Crystal	Space group	Case	Theory	Volume [Å³ per atom]	observed
ZrTi2C3	#139	-	DFT-PBEsol	11	-
fcc palladium	-	-	GFN1-xTB (tight binding)	16	volume = 14.71 Å³/atom (diffraction)
cubic diamond (carbon)	-	-	DFT (r2SCAN)	6	volume = 5.67 Å³/atom (diffraction)
rock-salt BaS	Fm-3m	at 2 GPa	DFT-PBE	32	BaS (Fm-3m) at ambient pressure: volume = 32.58 Å³/atom (diffraction)
layered LiRhO2	#166	-	PET-MAD-S 1.6+D3(BJ) (machine-learned potential)	9	-
Al2BAs3	I-4m2	-	DFT-PBEsol	20	-
Cu	Fm-3m	at 12 GPa	EAM (force field)	11	Cu (Fm-3m) at ambient pressure: volume = 11.60 Å³/atom (diffraction)
GaBAs2	#160	(0001) biaxial strain, ε = -0.75%	PBE+D4	18	-
wurtzite gallium(III) nitride	#186	at 3 GPa	MACE-MPA-0 (machine-learned potential)	11	GaN (P63mc) at ambient pressure: volume = 11.52 Å³/atom (diffraction)
palladium silicide (Pd2Si)	#225	-	PET-OMAD-S (machine-learned potential)	15	Pd2Si (P-62m): volume = 13.94 Å³/atom (diffraction)
rock-salt SrS	Fm-3m	-	TPSS	28	volume = 27.27 Å³/atom (diffraction)
CdBeSSe	P3m1	-	DFT-PBEsol	21	-
cubic boron arsenide	-	-	PBE+D4	14	volume = 13.63 Å³/atom (diffraction)
rock-salt ScS	Fm-3m	at 5 GPa	TPSS	17	ScS (Fm-3m) at ambient pressure: volume = 17.23 Å³/atom (diffraction)
AlB2-type tantalum diboride	-	(11-20) biaxial strain, ε = -1%	DFT-PBE	9	unstrained TaB2 (P6/mmm): volume = 8.93 Å³/atom (diffraction)
dolomite-type SrB2SnO6	-	-	DFT-PBE	12	volume = 11.82 Å³/atom (diffraction)
Al3PAs2	I-4m2	-	DFT-PBE	23	-
Be2ZnCu3	#164	-	DFT (LDA)	10	-
vacancy-ordered double perovskite rubidium hexachlorostannate	#225	at 1.5 GPa	DFT (r2SCAN)	27	Rb2SnCl6 (Fm-3m) at ambient pressure: volume = 28.94 Å³/atom (diffraction)
niobium(IV) carbide (NbC)	#187	-	DFT (r2SCAN)	12	NbC (Fm-3m): volume = 11.16 Å³/atom (diffraction)
lead sulphide (PbS)	#194	-	DFT (LDA)	25	PbS (Fm-3m): volume = 25.98 Å³/atom (200 K, diffraction)
rock-salt titanium mononitride	#225	(110) biaxial strain, ε = +1%	MEAM (force field)	10	unstrained TiN (Fm-3m): volume = 9.51 Å³/atom (diffraction)
RbO	#194	-	DFT-PBE	22	-
wurtzite aluminum nitride	#186	(0001) biaxial strain, ε = -1%	PBE+D3(BJ)	10	unstrained AlN (P63mc): volume = 10.43 Å³/atom (diffraction)